| compound | space group | system | expt. | functional | remark | highest phonon wavenumber at q = 0 (without LO–TO splitting) [cm-1] |
|---|---|---|---|---|---|---|
| Hf₃Sn | Fm-3m | - | - | DFT-PBE | without LO-TO splitting | 151 |
| ordered Si₀.₅Ge₀.₅ | P3m1 | - | Si0.5Ge0.5 (diamond-type random alloy, Fd-3m): highest zone-centre phonon = 490 cm⁻¹ (film, 300 K, Raman scattering) | DFT-PBE | without LO-TO splitting | 469 |
| Al₂Ti | Cmmm | - | - | PET-OMat-S (machine-learned potential) | without LO-TO splitting | 346 |
| Ni2SiAs | Pmn21 | - | - | MACE-MPA-0 (machine-learned potential) | without LO-TO splitting | 342 |
| ordered In₀.₄Ga₀.₆P | R3m | external pressure of 2 GPa | - | GFN1-xTB (tight binding) | without LO-TO splitting | 394 |
| Zn5SSe2Te2 | R3m | - | - | Stillinger-Weber (force field) | without LO-TO splitting | 416 |
| ordered AlSb₀.₂₅As₀.₇₅ | P-43m | - | - | BLYP | without LO-TO splitting | 368 |
| ordered CdTe₀.₂₅S₀.₇₅ | P-43m | - | - | DFT-r2SCAN | without LO-TO splitting | 265 |
| B₄C₄CaHf | P4/m | - | - | MACE-MPA-0 (machine-learned potential) | without LO-TO splitting | 1347 |
| MgZnO2 | P3m1 | -2% biaxial strain in the (10-10) plane | - | DFT-PBE | without LO-TO splitting | 534 |
| Ag2CuSn | I-4m2 | - | - | MACE-MPA-0 (machine-learned potential) | without LO-TO splitting | 144 |
| CN₂NbV₂ | Pm | - | - | PET-MAD-S 1.6 (machine-learned potential) | without LO-TO splitting | 712 |
| cubic disilver oxide | - | - | highest zone-centre phonon = 540 cm⁻¹ (powder, 300 K, far-infrared absorption) | PET-MAD-S 1.6 (machine-learned potential) | without LO-TO splitting | 542 |
| titanium monoaluminide | P4/nmm | - | - | DFT-PBEsol | without LO-TO splitting | 281 |
| ordered PbS₀.₅Se₀.₅ | P3m1 | - | - | WC | doubtful; without LO-TO splitting | 192 |
| Fe₂Ni₃Pt₃ | Pmmm | - | - | EAM (force field) | without LO-TO splitting | 265 |
| AsIrNi | P4/nmm | - | - | PET-OMat-S (machine-learned potential) | without LO-TO splitting | 310 |
| STe₂Zn₃ | P3m1 | - | - | PET-OMat-S (machine-learned potential) | without LO-TO splitting | 284 |
| MgHgS2 | R3m | +3% biaxial strain in the (0001) plane | - | DFT-PBEsol | without LO-TO splitting | 321 |
| Al₂BiLaO₆ | R32 | - | - | DFT-PBEsol | without LO-TO splitting | 737 |
| CdI2-type cobaltous iodide | - | - | - | DFT (LDA) | not the ground state; doubtful; without LO-TO splitting | 203 |
| CuPt-ordered In₀.₅Ga₀.₅P | R3m | external pressure of 4.5 GPa | In0.5Ga0.5P (alloy, F-43m) at ambient pressure: highest zone-centre phonon = 372 cm⁻¹ (infrared transmission) | GFN1-xTB (tight binding) | without LO-TO splitting | 378 |
| MoS2 | - | sheet, +1.6% uniaxial strain in its plane, at right angles to a shortest lattice vector | - | SevenNet-l3i5 (machine-learned potential) | without LO-TO splitting | 465 |
| ordered In₀.₅Ga₀.₅BN₂ | P-42m | - | - | DFT-PBE | without LO-TO splitting | 883 |
| ordered Sn₀.₂Si₀.₈C | P3m1 | +1.5% biaxial (11-20) strain at constant perpendicular cell length | - | DFT-PBE | without LO-TO splitting | 868 |
| O₆Pb₂SbTa | Amm2 | - | - | MACE-MPA-0 (machine-learned potential) | doubtful: it relaxed to a cell whose proportions differ from the given one's by over 8%; without LO-TO splitting | 763 |
| Zn2SSe | P3m1 | - | - | DFT (LDA) | without LO-TO splitting | 321 |
| GeSi₅ | P3m1 | ε_biax = +2.25% in the (0001) plane | - | Tersoff (force field) | without LO-TO splitting | 511 |
| germanium carbide | P6₃/mmc | external pressure of 1.5 GPa | - | rev-vdW-DF2 | without LO-TO splitting | 852 |
| Ag₃GaPd₃Sb | R3m | - | - | PET-OMat-S (machine-learned potential) | without LO-TO splitting | 174 |
| NaCl-type cadmium monosulfide | - | ε_biax = +3% in the (001) plane | CdS (F-43m): highest zone-centre phonon = 246 cm⁻¹ (film, 4.1 nm, 100 K, in situ resonant Raman) | MACE-MPA-0 (machine-learned potential) | without LO-TO splitting | 178 |
| ordered In₀.₇₅Ga₀.₂₅P | Amm2 | [100]–[010] shear strain: +2.25% | - | DFT-PBEsol | without LO-TO splitting | 339 |